Cs2HgGeCl6 (Fm-3m) was studied in r2SCAN+rVV10, where its volume equals 29.0 Å³/atom. In the lab, KMoP2O7 (P21/c) shows a volume of 13.87 Å³/atom (diffraction). Within r2SCAN+U, KMoP2O7 (P2_1/c) is found to have a volume of 14.1 Å³/atom. Within r2SCAN meta-GGA, Y2Rh3Ir2B4 (Fmmm) is found to have a volume of 13.6 Å³/atom. Within r2SCAN+rVV10, Cs2K2BeP2 (R-3m) is found to have a volume of 35.9 Å³/atom. Ti3TcRh2 (P4/mmm) was studied in r2SCAN meta-GGA, where its volume equals 14.7 Å³/atom. Hf4V3Mn5 (Amm2) was studied in r2SCAN meta-GGA, where its volume equals 15.7 Å³/atom. Within r2SCAN+U+rVV10, RbCrSnCl6 (P312) is found to have a volume of 30.7 Å³/atom. Sr4Au (Pm-3m) was studied in r2SCAN meta-GGA, where its volume equals 47.9 Å³/atom. Within r2SCAN meta-GGA, Na3Y3TcO8 (R-3m) is found to have a volume of 14.0 Å³/atom. Rb3CaCe2Se6 (C2/m) was studied in r2SCAN+rVV10, where its volume equals 31.7 Å³/atom. When C14H18MgO (C2/c) is measured, the volume is 9.29 Å³/atom (193 K, diffraction). Within r2SCAN+rVV10, C14H18MgO (C2/c) is found to have a volume of 8.4 Å³/atom. Within r2SCAN+rVV10, KSn3Cl7 (C2/m) is found to have a volume of 27.9 Å³/atom. Within r2SCAN meta-GGA, Mg3CrRh4 (P4/mmm) is found to have a volume of 14.3 Å³/atom. CuAm2(SO4)2(TeO3)2 (P-1) was studied in r2SCAN+U, where its volume equals 14.1 Å³/atom. Within r2SCAN+rVV10, Tl2GaAlS4 (I-4) is found to have a volume of 24.5 Å³/atom. Rb2AsBr5 (I4mm) was studied in r2SCAN+rVV10, where its volume equals 35.2 Å³/atom. Ni9AlGe2 (P4/mmm) was studied in r2SCAN meta-GGA, where its volume equals 11.0 Å³/atom. Within r2SCAN+U, Li4Co3V(PO4)4 (Pm) is found to have a volume of 10.2 Å³/atom. As measured, C9H10N2 (P21) has a volume of 9.33 Å³/atom (153 K, diffraction). Within r2SCAN+rVV10, C9H10N2 (P2_1) is found to have a volume of 8.9 Å³/atom. Pr2GaSbO7 (Imma) was studied in r2SCAN meta-GGA, where its volume equals 13.1 Å³/atom. Au2BiSb (Pmmn) was studied in r2SCAN+rVV10, where its volume equals 24.2 Å³/atom. Within r2SCAN+rVV10, Ba2ScSnTe5 (Cmc2_1) is found to have a volume of 35.3 Å³/atom. Within r2SCAN meta-GGA, Mg2Pt9Au (P4/mmm) is found to have a volume of 15.4 Å³/atom. Ca3Au7Sn2Ge2 (Imm2) was studied in r2SCAN meta-GGA, where its volume equals 21.1 Å³/atom. LaAu3Al7 (R-3c) was studied in r2SCAN meta-GGA, where its volume equals 18.5 Å³/atom. Within r2SCAN meta-GGA, KCu2Sc3Se6 (C2/m) is found to have a volume of 23.9 Å³/atom. MnPdZnGa (F-43m) was studied in r2SCAN meta-GGA, where its volume equals 14.3 Å³/atom. Within r2SCAN meta-GGA, CrNi6Pd (P4/mmm) is found to have a volume of 11.4 Å³/atom. Within r2SCAN+rVV10, Cs3Gd2Cl9 (P-3m1) is found to have a volume of 32.2 Å³/atom. TlPuGeS3 (P2_1/m) was studied in r2SCAN+rVV10, where its volume equals 26.1 Å³/atom. Pd5Cu7 (C2/m) was studied in r2SCAN meta-GGA, where its volume equals 13.0 Å³/atom. Within r2SCAN meta-GGA, MnRuIrGa (F-43m) is found to have a volume of 13.5 Å³/atom.